Computed values

formula; symmetry; case; observed; method; remark; result
FeIrAl₂; Fm3̄m; -; -; RPBE; -; largest local magnetic moment (spin contribution) 0.077 μ_B
ZnAlCrS₄; Imma; -; -; PBE; -; "largest local magnetic moment (spin contribution) 2.659 μ_B; energy relative to the composition-weighted average of ZnCr₂S₄ and ZnAl₂S₄ in their I41/amd forms -3.930 meV atom⁻¹"
WTi3O8; Cmmm; -; -; PBE; -; largest local magnetic moment (spin contribution) 0.137 μ_B
cubic K₂CrF₆; -; -; -; LAK; -; largest local magnetic moment (spin contribution) 2.075 μ_B
GdYIn₂O₆; Cm; -; -; PBE; -; largest local magnetic moment (spin contribution) 6.770 μ_B
C15b ZrNi₅; -; -; -; PBEsol; -; largest local magnetic moment (spin contribution) 0.218 μ_B
MnP₂SnS₆; C2; -; -; r²SCAN+rVV10; -; largest local magnetic moment (spin contribution) 4.372 μ_B
B2 FeCo; Pm3̄m; -; ordered moment 2.9 μB (for Fe, ordered alloy, neutron diffraction and magnetometer); WC; -; largest local magnetic moment (spin contribution) 2.829 μ_B
MgFeClI₃; -; isolated sheet; -; r²SCAN; -; largest local magnetic moment (spin contribution) 3.525 μ_B
thortveitite-type Mn₂V₂O₇; -; -; Mn2V2O7 (alpha, triclinic, P-1): ordered moment 5.19 μB (single crystal, for Mn, 4 K, single-crystal neutron diffraction refinement); HSE06; not the ground state; largest local magnetic moment (spin contribution) 4.069 μ_B
BiVP₂Br₂; Pm; -; -; PBE+D3(BJ); -; largest local magnetic moment (spin contribution) 0.269 μ_B
ilmenite-type MnSnO₃; -; -; -; r²SCAN+rVV10; -; largest local magnetic moment (spin contribution) 4.152 μ_B
Si₁₂ON₁₅; P1; -; -; r²SCAN+D3(BJ); -; largest local magnetic moment (spin contribution) 0.121 μ_B
NiWO4; P2/c; (001) surface, 9.8 Å film; -; r²SCAN; not the ground state; largest local magnetic moment (spin contribution) 1.610 μ_B
ZrTiCl₆; P3̄1m; -; -; PBE+D3(BJ); -; largest local magnetic moment (spin contribution) 0.510 μ_B
Ge3Si3N8; Pm; neutral Si vacancy (site 1 of 3), 28-atom cell; -; PBE; doubtful; largest local magnetic moment (spin contribution) 0.327 μ_B
K2MoO4; P-1; Ba substituting for K (site 2 of 2), 1 in 8; -; r²SCAN; doubtful: two programs disagree under PBEsol; largest local magnetic moment (spin contribution) 0.640 μ_B
WMo₂Si₆; -; film with its surfaces parallel to the (001) planes, thickness ≈ 10 Å, indexed as {100} in the underlying tetragonal cell, Ti substituted for the outermost Mo; -; PBEsol; doubtful; largest local magnetic moment (spin contribution) 0.213 μ_B
Fe₂NiO₃; -; film with its surfaces parallel to the (001) planes, ca. 13 Å thick, outermost iron exchanged for chromium; -; PBE; -; largest local magnetic moment (spin contribution) 3.461 μ_B
spinel Mg₂GeO₄; -; neutral vacant Ge site (Va_Ge), supercell size: 28 atoms; -; MS2; doubtful: the cell, or its vacuum, may be too small for this result; largest local magnetic moment (spin contribution) 0.761 μ_B
MnPS₃; C2/m; -; ordered moment 4.43 μB (monoclinic layered, antiferromagnetic, for Mn, neutron powder diffraction); LDA; not the ground state; largest local magnetic moment (spin contribution) 4.013 μ_B
CoNiF₄ (010) surface; Cmmm; 6.7 Å thick film; -; PBE; -; "largest local magnetic moment (spin contribution) 2.713 μ_B; average DOS within approximately ±0.2 eV of the Fermi level 0.675 states/eV per atom; spin polarization P close to the Fermi level -100 %"
MoPtS₃Se; Pm; isolated sheet, 1L; -; rVV10; -; largest local magnetic moment (spin contribution) 0.000 μ_B
InAl₃N₄; P3m1; neutral vacant In site (Va_In), supercell size: 32 atoms; -; r²SCAN; -; largest local magnetic moment (spin contribution) 0.563 μ_B
FeGa₂F₉; P3̄m1; -; -; PBE+U; -; largest local magnetic moment (spin contribution) 4.364 μ_B
Li₂MnFeV₂O₈; C2/m; -; -; PBEsol; -; largest local magnetic moment (spin contribution) 3.788 μ_B
Cr₄O₄Br₃Cl; -; isolated sheet; -; r²SCAN; -; "largest local magnetic moment (spin contribution) 2.452 μ_B; ΔE_mix vs. isostructural 2D CrOBr and 2D CrOCl -0.577 meV atom⁻¹"
SiO₂; Fddd; neutral vacant Si site (Va_Si), supercell size: 36 atoms; -; PBEsol; doubtful; largest local magnetic moment (spin contribution) 0.793 μ_B
wolframite-type MnMoO₄ (001) surface; -; 7.5 Å thick film; -; LDA+U; not the ground state; largest local magnetic moment (spin contribution) 4.562 μ_B
Hf₂TiVO₈; P2/m; -; -; r²SCAN+rVV10; -; largest local magnetic moment (spin contribution) 1.026 μ_B
KFeSe₂; C2; -; KFeSe2 (C2/c): ordered moment 3 μB (powder, for Fe, neutron diffraction); r²SCAN; -; largest local magnetic moment (spin contribution) 3.335 μ_B
VCrO₂Cl₂; Pmm2; isolated sheet, 1L; -; LDA+U; -; largest local magnetic moment (spin contribution) 2.941 μ_B